DFT results

* neptunium hexaboride (P4/mmm): r2SCAN (remark: doubtful: it includes the strain energy of another functional's geometry) formation energy -0.46 eV per atom
* SrMoWS6 (C2/c): PBEsol formation energy -0.84 eV per atom
* Ba2LiAg3Al4 (P-4m2): r2SCAN formation energy -0.17 eV per atom
* Cu3ScAl2Se6 (C2): PET-OMat-S+D3(BJ) (machine-learned potential) formation energy -0.66 eV per atom
* GeBi2Te4 (R-3m), R-3m order with 20% unlike pairs: rev-vdW-DF2 formation energy -0.17 eV per atom; vs measured: GeBi2Te4 (alloy, R-3m): formation enthalpy -114 kJ/mol, or -0.1688 eV/atom (quantitative DTA)
* CoIn2Ni2 (I4mm): PET-OMat-S (machine-learned potential) formation energy 0.04 eV per atom
* Pt2Si3 (P-4c2): r2SCAN formation energy -0.16 eV per atom
* TiRu5CoAl5 (I-4m2): PET-OMat-S (machine-learned potential) formation energy -0.67 eV per atom
* MgRh4In3 (Cmmm): BLYP (remark: doubtful: it includes the strain energy of another functional's geometry) formation energy -0.35 eV per atom
* CuSnGeO5 (C2/c): r2SCAN formation energy -1.51 eV per atom
* LaNiSnSi (Cmcm): r2SCAN formation energy -0.77 eV per atom
* Ta3Au3Zn3Al2Ga (P-1): PBEsol formation energy -0.20 eV per atom
* ordered Hg0.5Mg0.25Zn0.25Se (Ama2): HSE06 formation energy -0.72 eV per atom
* ZrSeTe (C2): PET-MAD-S 1.6 (machine-learned potential) (remark: doubtful: it includes the strain energy of another functional's geometry) formation energy -1.32 eV per atom
* GdRh5Ga (R-3): PBE+U formation energy -0.38 eV per atom
* In2B6N5P3 (P3m1): PBEsol formation energy -0.09 eV per atom
* Ni6InGaN (P4_2/mmc): r2SCAN formation energy -0.19 eV per atom
* IrSF (P3m1): r2SCAN+D3(BJ) formation energy -1.00 eV per atom
* Mn6PtAl (Pm-3): LDA (remark: doubtful: it includes the strain energy of another functional's geometry) formation energy 0.59 eV per atom
* NaErO2 (I41/amd): r2SCAN formation energy -3.15 eV per atom
* Ti3TaCo4Al4 (Pmm2): LDA (remark: doubtful: it includes the strain energy of another functional's geometry) formation energy -0.31 eV per atom
* Au5Ag4Sn (P3m1): PBEsol formation energy 0.10 eV per atom
* copper silver selenide (P6_3/mmc): HSE06 (remark: doubtful: it includes the strain energy of another functional's geometry) formation energy -0.14 eV per atom
* Mn2Al (I4/mmm): r2SCAN (remark: doubtful: the reference from which the result counts may be unsound) formation energy 0.00 eV per atom